DFT results

crystal  symmetry  case  theory  remark  result  measured
monoclinic Ti3MoSi3Ge  #6  (001)-plane biaxial strain: +3%  PET-MAD-S 1.6 (machine-learned potential)  -  strain energy 20.75 meV atom⁻¹; average in-plane stress (tensile positive) 7.343 GPa  -
trigonal InGa2PAs2  #156  -  PBEsol  -  a-axis lattice constant 4.046 Å; c-axis length 9.981 Å; ρ 5.106 g/cm^3; mean nearest-neighbour distance 2.439 Å  -
cubic MnNi3  #221  (110)-plane biaxial strain: +1.6%  LAK  -  magnetization M 1.38 Bohr magnetons per atom  unstrained MnNi3 (Cu3Au type, Pm-3m): saturation moment per atom 1.1 μB (0 K, ordered)
WCo2Si  Fm-3m  -  WC  -  magnetization M 0.23 Bohr magnetons per atom  -
rock-salt TiN  Fm-3m  +3% biaxial strain in the (001) plane  optB86b-vdW  -  density of states within about 0.2 eV of the Fermi energy 0.453 states/eV per atom; average Fermi velocity 6.639 10⁵ m/s; strain energy 32.43 meV atom⁻¹; average in-plane stress (tensile positive) 17.20 GPa  -
tetragonal ZrGeO4  #119  -  r2SCAN+rVV10  -  average volume per atom 12.4 Å³ per atom  ZrGeO4 (I41/a): volume 10.41 Å³/atom (diffraction)
In2GaAlO6  R3  -  SevenNet-0 (machine-learned potential)  -  min. optical phonon freq. at Γ (imag. as negative) 130.9 cm^-1  -
orthorhombic NbZrTi2Si8  #38  -  LDA  -  density of states within about 0.4 eV of the Fermi energy 0.350 states/eV per atom  -
K2BaMgP2O8  P-3m1  -  SevenNet-0+D3(BJ) (machine-learned potential)  without LO-TO splitting  highest-frequency Γ mode without LO–TO splitting 1088 cm^-1  -
Li2AgSn  F-43m  -  PET-OMat-S (machine-learned potential)  without LO-TO splitting  highest-frequency Γ mode without LO–TO splitting 318 cm^-1  -
KLiO8I2  R-3m  at 2.5 GPa  HSE06@PBE  -  calculated E_gap 4.03 eV  -
orthorhombic BaPbZr2O6  #25  (001)-plane biaxial strain: +1%  r2SCAN  doubtful  harmonic average of the effective mass of holes over crystal directions 1.697 m0  -